KMgSb (P4/nmm) by GW (G0W0@LDA) → computed min. direct gap 2.067 eV
K<sub>2</sub>NbO<sub>6</sub>Ta (P4/mmm, #123) by MACE-MPA-0 (machine-learned potential) → G<sub>VRH</sub> 107.2 GPa, isotropic Young's modulus in the Voigt–Reuss–Hill (VRH) scheme 264.9 GPa, energy relative to the Amm2 phase 2.76 meV per atom, Hill-averaged Poisson ratio 0.236, speed of sound (longitudinal, polycrystalline) 7.422 km s⁻¹, transverse elastic wave velocity in the polycrystal 4.364 km s⁻¹
AuGeSc (P6<sub>3</sub>mc, #186), P = 5 GPa by DFT (r2SCAN) → cell length a 4.280 Å, c-axis lattice parameter 6.775 Å, mass density 9.717 g/cm3, mean distance to the closest neighbouring atom 2.645 Å, smallest first-neighbour distance of gold 2.561 Å, maximum distance from Au to its first-shell neighbors 2.813 Å; vs experiment: AuGeSc (P63mc) at ambient pressure: a = 4.308, c = 6.846 Å (X-ray diffraction)
Co<sub>3</sub>Rh (Pmm2, #25) by MACE-MPA-0 (machine-learned potential) → softest optical mode frequency at q = 0 (negative if unstable) 115.2 cm⁻¹
Ca<sub>2</sub>Cr<sub>2</sub>O<sub>5</sub> (Pbam, #55), ε<sub>biax</sub> = -1% in the (001) plane by hybrid DFT (HSE06) (remark: not the ground state) → computed band gap E<sub>g</sub> 1.79 eV
CdO<sub>6</sub>PbS<sub>2</sub> (Pm, #6), ε<sub>biax</sub> = -0.75% in the (001) plane by revPBE → harmonic mean of the directional hole effective masses 1.681 mₑ
GeSiTi<sub>2</sub> (C2/m, #12), ε<sub>biax</sub> = -1% in the (001) plane by PET-MAD-S 1.6 (machine-learned potential) (remark: without LO-TO splitting) → highest phonon wavenumber at q = 0 (without LO–TO splitting) 355 cm⁻¹
OSYb<sub>2</sub> (P4/mmm, #123) by DFT (PBE) (remark: doubtful) → softest optical mode frequency at q = 0 (negative if unstable) -76.98 cm⁻¹